First-principles data

compound, symmetry, system, method, remark, result, observed
FePd2Cu, P4/mmm, +1.5% uniaxial strain along [001], r²SCAN, -, lowest optical phonon at the zone centre (negative if imaginary) 101.1 cm⁻¹, -
YHfPtPd, F-43m, -, vdW-DF2, -, lowest optical phonon at the zone centre (negative if imaginary) 49.95 cm⁻¹, -
BaMgAl, I4/mmm, "+2% uniaxial strain along [110], other dimensions held", r²SCAN+SOC, -, "density of states within about 0.2 eV of the Fermi level 0.652 states/eV per atom; energy relative to the unstrained cell 2.171 meV/atom; uniaxial stress, positive in tension 1.046 GPa", -
FeNi2Te4, C2/m, at 10 GPa, r²SCAN, "doubtful: the average over energy may be far from the value at the Fermi level itself, and can even change the other way", density of states within about 0.2 eV of the Fermi level 0.690 states/eV per atom, -
Hg3Be3Se4Te2, P3m1, -, GGA-PBEsol, -, bulk modulus 54 GPa, -
Y2C electride, R-3m, -, HSE06, without LO-TO splitting, highest zone-center phonon 401 cm-1, -
LaTaAsO, P4/nmm, on the lattice of LaTaPO, HSE06, -, lowest optical phonon at the zone centre (negative if imaginary) -39.45 cm⁻¹, -
Lu2Mn3NiSn4, C222, on the lattice of Lu2Mn3NiGe4, GGA-PBEsol, -, calculated band gap 0.00 eV, -
SrGa2SiN4, I-42m, -, HSE06, -, calculated smallest direct gap 2.798 eV, -
rutile ruthenium oxide, -, -, SCAN+rVV10, -, volume 10.3 Å³/atom, volume 10.46 Å³/atom (diffraction)
Ca2ZnNi2, Immm, "+1.6% biaxial strain in the (100) plane, other dimensions held", LDA, -, density of states within about 0.2 eV of the Fermi level 0.520 states/eV per atom, -
CaZr2Pd2, I4/mmm, -, GGA-PBEsol, -, bulk modulus 94 GPa, -
V4MoAl, P4/mmm, -, r²SCAN, -, lattice constant a 3.075 Å; lattice constant c 8.816 Å; density 6.507 g/cm³; mean distance to the nearest neighbour 2.587 Å; mean distance from Mo to its 14 nearest neighbours 2.810 Å, -
AsSeCl, P3m1, at 4 GPa, PET-MAD-S 1.6+D3(BJ) (machine-learned potential), -, lowest optical phonon at the zone centre (negative if imaginary) 119.4 cm⁻¹, -
Pb2Zn2SeSTe2, Pm, -, r²SCAN, -, formation energy -0.57 eV/atom, -
SrCuPdGa2, I-4m2, -, GGA-PBEsol, without LO-TO splitting, highest zone-center phonon 219 cm-1, -
KNaGe2H6, Pm, -, HSE06, -, calculated band gap 2.94 eV, -
LaZr2Ga2, I4/mmm, -, PET-OMat-S (machine-learned potential), -, shear modulus (Hill average) 25.52 GPa; Young's modulus (Hill average) 68.34 GPa; elastic constant C11 90.81 GPa; elastic constant C12 53.14 GPa; elastic constant C13 57.68 GPa; elastic constant C33 127.8 GPa, -
HfWRuC, P-6m2, -, WC, -, density of states within about 0.2 eV of the Fermi level 0.483 states/eV per atom, -
MgZn3CdTe5, P1, -, r²SCAN, -, hole mass (harmonic mean over directions) 0.269 m_e; shear modulus (Hill average) 19.55 GPa; Young's modulus (Hill average) 51.21 GPa; highest zone-centre vibration of the computed cell 253.5 cm⁻¹; energy of mixing from MgZn4Te5 and MgCd4Te5 in the I-4 structure 2.608 meV/atom; Poisson's ratio (Hill average) 0.310, -
tin(IV) sulfide, P4_2/nmc, -, LDA, -, calculated smallest direct gap 0.675 eV, SnS2 (P-3m1): smallest direct gap 2.88 eV (optical measurement)
KBa2AgBr6, R3, -, mBEEF, doubtful: it includes the strain energy of another functional's geometry, formation energy -2.03 eV/atom, -
Mg2Ir2Al, Immm, -, r²SCAN, -, density 9.095 g/cm³; mean distance to the nearest neighbour 2.577 Å; lattice constant a 3.856 Å; lattice constant b 5.586 Å; lattice constant c 7.798 Å; mean distance from the Ir site to its 10 nearest neighbours 2.723 Å, -
Hg3CdSe2Te2, Pmm2, -, GGA-PBEsol, -, bulk modulus 46 GPa, -
orthorhombic tungsten monophosphide, -, -2% biaxial strain in the (010) plane, GGA-PBEsol, -, volume 14.0 Å³/atom, unstrained WP (Pnma): volume 14.39 Å³/atom (diffraction)
Mo2Ru3RhSi2, I4mm, -, MS-PBEl, -, density of states within about 0.4 eV of the Fermi level 0.459 states/eV per atom, -
Fr2CdTe2, Ibam, -, GGA-PBEsol, -, calculated band gap 1.61 eV, -
BaAgAl, P4/nmm, -, HSE06, -, calculated band gap 0.00 eV, -
In3GaPSb3, R3m, at 0.5 GPa, PET-OMat-S (machine-learned potential), without LO-TO splitting, highest zone-center phonon 289 cm-1, -
Ir3CuAl4, P4/mmm, -, LAK, -, calculated band gap 0.00 eV, -
SiGe, P4322, +1.2% uniaxial strain along [001], HSE06, -, calculated band gap 1.01 eV, "Si0.5Ge0.5 (alloy, amorphous): optical gap 1.45 eV (film, hydrogenated a-Si,Ge:H, about 50 at.% Ge, glow discharge, Tauc plot)"
Li2InAlS4, I-42m, -, r²SCAN, -, hole mass (harmonic mean over directions) 1.361 m_e; highest zone-centre vibration of the computed cell 460.5 cm⁻¹, -